DFT results

According to DFT (PBEsol), tetragonal NiO (space group P42/mnm) (in the ZnO lattice) has a DOS within ~0.2 eV of EF of 0.910 states/eV per atom, a degree of spin polarisation around EF of -64.48 % and a highest spin moment of any atom of 1.474 μ_B. Experimentally, unstrained NiO (rhombohedrally distorted rocksalt, antiferromagnetic, Fm-3m) has an ordered moment of 1.9 μB (for Ni, 7.7 K, neutron powder diffraction).

According to DFT (PBE), L10 TiGa (biaxially strained by +2.4% in the (001) plane, cell otherwise fixed) has a DOS within ~0.2 eV of EF of 0.797 states/eV per atom, a Fermi-surface average of vF of 3.939 10⁵ m/s, a strain-induced change in total energy of 11.97 meV per atom and an average in-plane stress (σxx + σyy)/2 (tensile > 0) of 5.540 GPa.